DFT results

CsZn4Bi2As (space group P4/mmm) by HSE06 (remark: doubtful: it includes the strain energy of another functional's geometry) → formation energy -0.19 eV per atom
Na2InBiI6 (space group R3), +1% biaxial strain in the (0001) plane, other dimensions held by HSE06 → computed smallest direct gap 2.327 eV, hole mass (harmonic mean over directions) 0.463 m_e, energy relative to the unstrained cell 0.598 meV/atom, mean in-plane stress, positive in tension 0.262 GPa
C6H10Te6 (space group C2), at 6 GPa by r2SCAN+D3(BJ) → density of states within about 0.4 eV of the Fermi level 0.150 states/eV per atom
nitrogen (space group C222_1), at 1 gigapascals by HSE06+D3 → computed band gap 9.24 eV; vs expt.: N2 (Pa-3): optical gap = 8.5 eV (film, 6 K, VUV absorption)
Ba2CdBi2 (space group Cmc2_1) by mTASK → hole mass (harmonic mean over directions) 0.251 m_e
MnAuNiAl (space group Pmmm) by r2SCAN (remark: not the ground state; doubtful: it relaxed to a cell whose proportions differ from the given one's by over 8%) → formation energy -0.34 eV per atom
In4SbAs3Si4S4 (space group R3m) by MS0 → computed band gap 0.00 eV
ZnTlGaSe2Te2 (space group C2) by PET-OMat-S (machine-learned potential) → shear modulus (Hill average) 15.50 GPa, Young's modulus (Hill average) 38.87 GPa, Poisson's ratio (Hill average) 0.254, longitudinal speed of sound in a polycrystal 2.859 km/s, transverse speed of sound in a polycrystal 1.641 km/s, elastic Debye temperature 172.7 K
Ti4NbN4 (space group I4/m) by MACE-MPA-0 (machine-learned potential) → volume 10.8 Å³ per atom
Mn3Ge (space group Pm-3m), -1.5% uniaxial strain along [001] by WC → magnetic moment 1.25 μB per atom; vs expt.: unstrained Mn3Ge (D0_22, I4/mmm): saturation moment per atom = 0.23 μB (298 K, composition Mn3.4Ge)
Sc3Ga2Al2N7 (space group R3m), +2.4% uniaxial strain along [11-20] by HSE06 → computed band gap 1.77 eV
Pt2CoPdNi4Si4 (space group Amm2), under biaxial strain of -1% in the (001) plane by optB86b-vdW → computed band gap 0.00 eV